Computed values

GW (G0W0@PBEsol) predicts that tetragonal ordered Zr₀.₅Hf₀.₅O₂ [#115] has a theoretical energy band gap of 6.00 eV.
PBEsol predicts that full-Heusler TiCo₂Sn (+1% [110] uniaxial strain) has a theoretical energy band gap of 0.00 eV.
AM05 gives tetragonal RbLaHf₂S₆ [#123] a theoretical energy band gap of 0.35 eV.
AM05 gives TiSiO4 [P2] (+0.75% uniaxial strain along [010]) a theoretical energy band gap of 3.96 eV.
r2SCAN0 predicts that InGaSSe [P-6m2] (at 2 GPa) has a theoretical energy band gap of 2.51 eV.
RPBE gives cubic LiRuIn₂ [#225] a theoretical energy band gap of 0.00 eV.
PBE0@PBE gives a freestanding sheet of SnZnS₂ (fixed SnZnSe₂ cell) a theoretical energy band gap of 2.51 eV.
HSEsol predicts that trigonal Al₃Sb₂As [#156] has a theoretical energy band gap of 1.10 eV.
PBE gives InGa2AlO6 [Cm] (-2% uniaxial strain along [100]) a theoretical energy band gap of 2.04 eV.
LAK predicts that rhodochrosite (MnCO₃) has a theoretical energy band gap of 3.71 eV.
r2SCAN predicts that tetragonal AgLiCaS₂ [#119] has a theoretical energy band gap of 1.20 eV.
PBEsol gives Ta2NbSi6 [C222] (+2.4% uniaxial strain along [010]) a theoretical energy band gap of 0.00 eV.
PBE predicts that orthorhombic Ti₂CN [#59] (+1.6% [010] uniaxial strain) has a theoretical energy band gap of 0.00 eV.
Experiment gives MoSSe (P3m1) an optical gap of 1.78 eV (film, 1 layer, 0 K, photoluminescence of the neutral exciton). PBEsol predicts that MoSSe [P-3m1] (P-3m1 order with 25% unlike pairs) has a theoretical energy band gap of 0.00 eV.
PBE gives trigonal ordered Li₉Sn₂.₅Si₁.₅ [#156] (fixed Li₁₈Si₃Ge₅ cell) a theoretical energy band gap of 0.00 eV.
PBEsol gives a freestanding sheet of TiSn₂S₆ (both in-plane lattice constants changed by +1.5%) a theoretical energy band gap of 0.58 eV.
PBE gives Sc5GaN6 [P-3m1] a theoretical energy band gap of 0.27 eV.
PBEsol predicts that monoclinic NbMo₃As₄ [#6] (+0.5% equibiaxial strain in (001)) has a theoretical energy band gap of 0.00 eV.
HSE06 gives orthorhombic PbGeSSe [#31] (remark: doubtful: the step to a band edge, which was taken from another method's bands, may not hold here) a theoretical energy band gap of 0.62 eV.
RPBE+D3 predicts that a sheet of Bi2Te2S has a theoretical energy band gap of 1.00 eV.
When GaN (P63mc) is measured, the band gap is 3.45 eV (298 K, direct). GW (G0W0@LDA) gives wurtzite GaN [P63mc] a theoretical energy band gap of 3.45 eV.
TPSS predicts that monoclinic Co₃In₂Bi₂ [#12] has a theoretical energy band gap of 0.00 eV.
HSE06@PBE predicts that cubic Na₄H₃F [#221] (-0.5% [110] uniaxial strain) has a theoretical energy band gap of 4.95 eV.
rSCAN predicts that trigonal AuSbAsCl [#156] (2 GPa) has a theoretical energy band gap of 0.00 eV.
HSE06 predicts that monoclinic BaMnAsCl [#8] (+1.2% equibiaxial strain in (001)) has a theoretical energy band gap of 1.83 eV.
As measured, unstrained ZnS (sphalerite, F-43m) has a band gap of 3.54 eV (298 K). HSE06@PBE predicts that zinc-blende ZnS [F-43m] (+3% biaxial strain in the (001) plane, other dimensions held) has a theoretical energy band gap of 3.03 eV.
rev-vdW-DF2 gives rhombohedral Sc₂Y₂AlN₅ [#160] (remark: doubtful: the gap is so narrow that the bands may be crossed or inverted) a theoretical energy band gap of 0.09 eV.
LDA gives MgZnSe2 [R3m] a theoretical energy band gap of 1.31 eV.
When unstrained SiO2 (quartz, P3121) is measured, the band gap is 9.0 eV (approximate). r2SCAN predicts that orthorhombic tridymite (SiO₂) [#20] (-0.8% [100] uniaxial strain) has a theoretical energy band gap of 6.35 eV.
PBEsol predicts that FeIr3Ni2Si3 [P3m1] has a theoretical energy band gap of 0.00 eV.
Experimentally, unstrained AlP (F-43m) has a band gap of 2.45 eV (300 K, indirect). PBE0@PBE gives rhombohedral AlP [#166] (fixed GaP cell) a theoretical energy band gap of 1.79 eV.
rev-vdW-DF2 gives Pb4SSe2Te [Pm] a theoretical energy band gap of 0.40 eV.